liberite (BeLi2SiO4); PBEsol; calculated bandgap energy 5.96 eV
Zn2CdS2Se (space group P3m1), -2.4% (0001) biaxial strain; HSE06@PBE; calculated bandgap energy 1.50 eV
lithium tungsten molybdenum nitride Li12WMoN8 (space group P-4m2); PBEsol; calculated bandgap energy 2.86 eV
WMoTe4 (space group P-6m2), -0.75% biaxial strain in the (0001) plane; PBE0@PBE; calculated bandgap energy 1.82 eV
Y4Sb2Se3 (space group P-43m); PBE (remark: doubtful: the gap is so narrow that the bands may be crossed or inverted); calculated bandgap energy 0.05 eV
SnO, sheet; HSE06; calculated bandgap energy 3.33 eV
Mg2SSe (space group P3m1), -1% [0001] uniaxial strain; PBEsol; calculated bandgap energy 2.79 eV
lithium fluoride Li2F (space group P-3m1); optB88-vdW; calculated bandgap energy 0.00 eV
intermetallic PdPt3 (space group P4/mmm), at the lattice parameters of PdNi3; SCAN; calculated bandgap energy 0.00 eV
molybdenum sulfide MoS2, free-standing 2D crystal; revTPSS; calculated bandgap energy 1.78 eV
TaCu3As2I2 (space group Cmm2); r²SCAN0; calculated bandgap energy 1.92 eV
yttrium scandium indium nitride YSc6InN8 (space group C2/m); PW91; calculated bandgap energy 0.45 eV
lead zirconium titanium oxide Pb2ZrTiO6 (space group I4mm); LAK; calculated bandgap energy 2.88 eV
FeSi-type RuSi (space group P213), +1.5% biaxial strain in the (110) plane, other dimensions held; PBE0@PBE (remark: doubtful: the step to a band edge, which was taken from another method's bands, may not hold here); calculated bandgap energy 0.82 eV [experiment: unstrained RuSi (P213): band gap 0.26 eV (electrical transport)]
tantalum vanadium oxide Ta3VO10 (space group Pm); PBE+U; calculated bandgap energy 1.36 eV
Zn2PBr, free-standing 2D crystal; PBE0@PBE; calculated bandgap energy 2.02 eV